Computed values

defect chalcopyrite Ga2MnS4 | PW91 (remark: doubtful: it includes the strain energy of another functional's geometry) | heat of formation: -0.8 eV per atom
Ge2Sb2Te5 [Cm] | RPBE (remark: doubtful: it includes the strain energy of another functional's geometry) | heat of formation: -0.1 eV per atom [experiment: Ge2Sb2Te5 (layered tetradymite-like, P-3m1): formation enthalpy = -96.16 kJ/mol (298 K, silver-saturated, extrapolated from 455-505 K, EMF of galvanic cells)]
C15 MgZn2, relaxed from Fd-3m | MACE-MPA-0 (machine-learned potential) | heat of formation: -0.1 eV per atom [experiment: MgZn2 (P63/mmc): formation enthalpy = -32.7 kJ/mol, or -0.113 eV/atom (298 K, tin solution calorimetry)]
potassium niobium oxide (K3NbO8) [I-42m] | r2SCAN | heat of formation: -1.5 eV per atom
Fe3Pt2Ni3 intermetallic [P4mm] | rSCAN (remark: doubtful: it includes the strain energy of another functional's geometry) | heat of formation: -0.2 eV per atom
barium strontium hafnium oxide (BaSrHf2O6) [P4/mmm] | WC (remark: doubtful: it includes the strain energy of another functional's geometry) | heat of formation: -3.7 eV per atom
theta-NTa [P-6m2] | PW91 | heat of formation: -1.2 eV per atom [experiment: NTa (phase not stated): formation enthalpy = -252.3 kJ/mol (298 K)]
In4ISe2S [Cm] | LDA | heat of formation: -0.4 eV per atom
tungsten germanide (WGe2) [I4/mmm] | PBE (remark: doubtful: it includes the strain energy of another functional's geometry) | heat of formation: 0.2 eV per atom
wurtzite SiGe [P63mc] | PBE | heat of formation: 0.0 eV per atom
yttrium titanium oxide (YTiO3) [Pm-3m] | LAK (remark: doubtful: it includes the strain energy of another functional's geometry) | heat of formation: -3.3 eV per atom
BBaGaH2O3 [P63/m] | SevenNet-l3i5+D3(BJ) (machine-learned potential) | heat of formation: -1.7 eV per atom